First-principles data

Ga2BiS4 in P4/nnc, no. 126 by r²SCANh -> volume per atom 24.9 Å³/atom
SrMo2O12As2 in P2_1/c, no. 14 by DFT-r2SCAN -> volume per atom 14.0 Å³/atom
Nb2TaO6 in P2_1/c, no. 14 by DFT-HSE06 -> volume per atom 11.6 Å³/atom
α-zinc pyrovanadate by DFT-r2SCAN -> volume per atom 13.2 Å³/atom [measured: Zn2V2O7 (C2/m): volume 12.71 Å³/atom (diffraction)]
Zn15Mg2Sr2 in R-3m, no. 166 by DFT-r2SCAN -> volume per atom 17.1 Å³/atom
Th6N5 in C2/m, no. 12 by DFT-r2SCAN -> volume per atom 18.9 Å³/atom
Ni4Si in Cmmm, no. 65 by DFT-r2SCAN -> volume per atom 10.4 Å³/atom
In3Pd2 in P-3m1, no. 164 by DFT-r2SCAN -> volume per atom 20.0 Å³/atom